{"compound": "orthorhombic ordered InP0.2As0.8", "space_group": "Imm2", "method": "r²SCAN", "remark": "doubtful: the gap is so narrow that the bands may be inverted", "electron effective mass m* [m_0]": 0.02}
{"compound": "orthorhombic HfZrSn2O8", "space_group": "Immm", "method": "r2SCAN+D3(BJ)-ATM", "ε_s": 17.2}
{"compound": "orthorhombic TiIrSi2", "space_group": "Pmn2_1", "method": "r²SCAN", "ΔH_f [eV atom⁻¹]": -0.61}
{"compound": "rock-salt CaO", "space_group": "Fm-3m", "system": "-1.6% uniaxial strain along [110]", "method": "PET-OMat-S (machine-learned potential)", "mean atomic volume [Å^3/atom]": 14.0, "observed": "unstrained CaO (Fm-3m): volume = 13.92 Å³/atom (300 K, diffraction)"}
{"compound": "tetragonal Y3Sc2In2N7", "space_group": "I4/mmm", "method": "rVV10", "calculated lowest direct band-gap energy E_dir [eV]": 0.358}
{"compound": "tetragonal Ga2AlN3", "space_group": "I-4m2", "system": "pressure: 5 GPa", "method": "HSE", "calculated lowest direct band-gap energy E_dir [eV]": 3.947, "observed": "Ga2AlN3 (alloy, P63mc): band gap = 4.09 eV (film, photoluminescence peak)"}
{"compound": "lithium niobite (LiNbO2)", "system": "-1% (10-10) biaxial strain", "method": "PET-OMat-S+D3(BJ) (machine-learned potential)", "lowest ω_opt(Γ) (< 0 if imaginary) [cm^-1]": 66.60}
{"compound": "cubic CaLiScIn", "space_group": "F-43m", "method": "HSE", "electronic DOS in a window of about ±0.2 eV centered on the Fermi energy [states/eV per atom]": 0.537, "mean magnitude of the group velocity on the Fermi surface [10⁵ m/s]": 4.130}
{"compound": "BeZnS2", "space_group": "P3m1", "method": "GGA-PBEsol", "electron effective mass m* [m_0]": 0.46}
{"compound": "monoclinic Cd3Hg3Se2S4", "space_group": "Cm", "method": "MS1", "electron effective mass m* [m_0]": 0.05}
{"compound": "Sc2S3", "space_group": "R-3c", "system": "+0.8% biaxial strain in the (11-20) plane", "method": "MACE-MPA-0 (machine-learned potential)", "energy relative to the unstrained structure [meV atom⁻¹]": 1.040, "avg. in-plane stress (+ = tension) [GPa]": 0.971}
{"compound": "cubic Fe3Al", "space_group": "Fm-3m", "system": "+3.6% biaxial strain in (111), no Poisson relaxation", "method": "GGA-PBEsol", "net spin moment [μB/atom]": 1.52, "observed": "unstrained Fe3Al (Fm-3m): saturation moment per atom = 1.3 μB"}
{"compound": "tetragonal LiBaSb", "space_group": "P4/nmm", "method": "PET-MAD-S 1.6 (machine-learned potential)", "remark": "without LO-TO splitting", "maximum zone-center phonon frequency (no LO-TO splitting) [cm^-1]": 328}
{"compound": "Sb4Se3", "space_group": "Pnma", "system": "at 0.5 GPa", "method": "r2SCAN+D3(BJ)", "calculated lowest direct band-gap energy E_dir [eV]": 1.308}
{"compound": "Sc4AuAg3", "space_group": "P4/mmm", "method": "DFT-LDA", "ΔH_f [eV atom⁻¹]": -0.48}
{"compound": "Sr2ZnCd3Sn2Si2", "space_group": "C2", "method": "GGA-PBEsol", "mean atomic volume [Å^3/atom]": 23.8}
{"compound": "tetragonal NbPdPt", "space_group": "I4mm", "method": "AM05", "electronic DOS in a window of about ±0.2 eV centered on the Fermi energy [states/eV per atom]": 0.549, "mean magnitude of the group velocity on the Fermi surface [10⁵ m/s]": 3.991}
{"compound": "cubic MnCoTe", "space_group": "F-43m", "method": "DFT-LDA", "electronic DOS in a window of about ±0.2 eV centered on the Fermi energy [states/eV per atom]": 0.422, "mean magnitude of the group velocity on the Fermi surface [10⁵ m/s]": 4.538, "spin polarization around the Fermi energy [%]": 99.98, "maximum atom-resolved spin moment [μ_B]": 3.278}
{"compound": "cubic LiVCoAl", "space_group": "F-43m", "method": "PET-OMat-S (machine-learned potential)", "mean atomic volume [Å^3/atom]": 12.0}
{"compound": "tetragonal K2TeI4", "space_group": "I4/mmm", "method": "RPA@r2SCAN", "ΔH_f [eV atom⁻¹]": -1.14}
{"compound": "tetragonal IrIn6", "space_group": "P4/mmm", "system": "-3% (001) biaxial strain", "method": "r²SCAN", "lattice strain Δd/d_0 of the (001) planes [%]": 3.833}
{"compound": "CdBe4S2Se3", "space_group": "Imm2", "system": "+1.5% uniaxial strain along [010]", "method": "r²SCAN", "mean atomic volume [Å^3/atom]": 18.1}
{"compound": "cubic Ca3NF3", "space_group": "Pm-3m", "method": "GGA-PBEsol", "single-crystal elastic constant C44 [GPa]": 46.69, "polycrystalline Poisson's ratio ν (Hill average)": 0.220, "v_L (polycrystal) [km s⁻¹]": 7.264, "v_t (polycrystal) [km s⁻¹]": 4.354, "Debye temperature derived from elastic moduli [K]": 576.1}
{"compound": "tetragonal HfAlC2", "space_group": "P4/mmm", "system": "[001] axis strained uniaxially by +2.4%", "method": "SCAN", "electronic DOS in a window of about ±0.2 eV centered on the Fermi energy [states/eV per atom]": 0.588, "mean magnitude of the group velocity on the Fermi surface [10⁵ m/s]": 4.521, "energy relative to the unstrained structure [meV atom⁻¹]": 5.243, "uniaxial normal stress (compression negative) [GPa]": 6.551}
{"compound": "orthorhombic NaO", "space_group": "Cmce", "method": "HSE", "calculated energy band gap [eV]": 4.42}
{"compound": "monoclinic AgAuBr4", "space_group": "C2/c", "method": "rVV10", "mean atomic volume [Å^3/atom]": 28.1}
{"compound": "trigonal Cd3Zn3S2Se4", "space_group": "P3m1", "method": "rev-vdW-DF2", "mean atomic volume [Å^3/atom]": 25.2}
{"compound": "monoclinic BaSiP2O8", "space_group": "C2/m", "method": "GGA-PBEsol", "remark": "doubtful", "direction-averaged hole mass m_h (harmonic mean) [m_0]": 2.110}
{"compound": "tetragonal Hf2WCu", "space_group": "P4/mmm", "method": "r²SCAN", "crystal density [g/cc]": 14.24, "average nearest-neighbor distance [Å]": 2.835, "unit cell dimension a [Å]": 3.314, "unit-cell edge length c [Å]": 6.414, "average nearest-neighbor distance at the 14-coordinate Hf site [Å]": 3.028}
{"compound": "galena (PbS)", "space_group": "Fm-3m", "system": "[110] axis strained uniaxially by -1.5%", "method": "r2SCAN+rVV10", "mean atomic volume [Å^3/atom]": 26.1, "observed": "unstrained PbS (Fm-3m): volume = 26.06 Å³/atom (250 K, diffraction)"}
{"compound": "Sc3Bi2S", "space_group": "C2/m", "method": "BEEF-vdW", "mean atomic volume [Å^3/atom]": 24.5}
{"compound": "rhombohedral KBiSTe", "space_group": "R3m", "method": "HSE", "mean atomic volume [Å^3/atom]": 31.9}